With PET-OMat-S (machine-learned potential), we obtain for AgAl3As2Se2 (P-4m2, No. 115) a volume of 24 Å³/atom.
Calculations on Fe5MnPt6 (Immm, No. 71) with DFT-PBEsol (remark: not the ground state) yield a net moment of 1.6 μB/atom.
Calculations on AuBiCs2 (Cmcm, No. 63) (+3% equibiaxial strain in (001), other strain components zero) with PET-OMat-S (machine-learned potential) yield an energy relative to the unstrained cell of 6.570 meV/atom and a mean in-plane stress, positive in tension of 0.688 GPa.
With WC, we obtain for MnCoCdSi (P4mm) (+3.6% biaxial strain in the (100) plane) a density of states within about 0.2 eV of the Fermi level of 0.435 states/eV per atom, a mean Fermi velocity of 3.913 10⁵ m/s, a spin polarisation near the Fermi level of -8.71 % and a largest spin moment on one atom of 2.599 μB.
Calculations on AlNb15 (Pm-3m, No. 221) with OFR2 yield a density of states within about 0.4 eV of the Fermi level of 1.182 states/eV per atom.
Calculations on cesium hexafluoromanganate(IV) (P-3m1, No. 164) (ε_biax = +2% in the (0001) plane) with DFT-r2SCAN yield a largest spin moment on one atom of 2.785 μB.
Calculations on TaSn2PtS8 (P2/m) (+1% biaxial strain in the (001) plane) with r2SCAN+rVV10 yield a volume of 22 Å³/atom.
Calculations on Co2InMnN (P4/mmm, No. 123) with DFT-PBEsol (remark: doubtful) yield a density of states within about 0.2 eV of the Fermi level of 1.183 states/eV per atom and a spin polarisation near the Fermi level of -43.21 %.
Calculations on GeSb4S7 (P-3m1) (-0.75% biaxial strain in the (0001) plane) with GLLB-SC yield a hole mass (harmonic mean over directions) of 0.566 m_e.
With DFT-HSE06, we obtain for strontium peroxide (Pnma, No. 62) a calculated smallest direct gap of 4.750 eV.
Calculations on CoGeLa (P4/nmm, No. 129) (without spin polarization) with DFT-PBEsol yield a lattice constant a of 4.100 Å, a lattice constant c of 7.056 Å, a density of 7.574 g/cm³ and a mean distance to the nearest neighbour of 2.597 Å. In the lab, CoGeLa (P4/nmm) shows a = 4.194, c = 7.028 Å (diffraction).
With DFT-r2SCAN, we obtain for BaMg2P2O8 (P-3) (-3% biaxial strain in the (0001) plane) an energy relative to the unstrained cell of 10.66 meV/atom and a mean in-plane stress, positive in tension of -3.484 GPa.
Calculations on Nb5Ti2 (C2/m, No. 12) with DFT-PBEsol yield a density of states within about 0.2 eV of the Fermi level of 1.524 states/eV per atom.
Calculations on CdSn2Te4Zn (P3m1, No. 156) (ε_biax = -1% in the (0001) plane) with DFT-HSE06 yield a calculated band gap of 0.4 eV.
With DFT-r2SCAN, we obtain for Cr6Ga6Mn (Immm, No. 71) a volume of 14 Å³/atom.
With DFT-PBEsol, we obtain for Cl6In2RbTi (R3, No. 146) (ε_biax = -0.75% in the (0001) plane) a lattice constant a of 7.442 Å, a lattice constant c of 19.01 Å, a density of 3.145 g/cm³, a mean distance to the nearest neighbour of 2.612 Å, a shortest distance from In to its first shell of neighbours of 3.037 Å and a longest distance from In to its first shell of neighbours of 3.166 Å.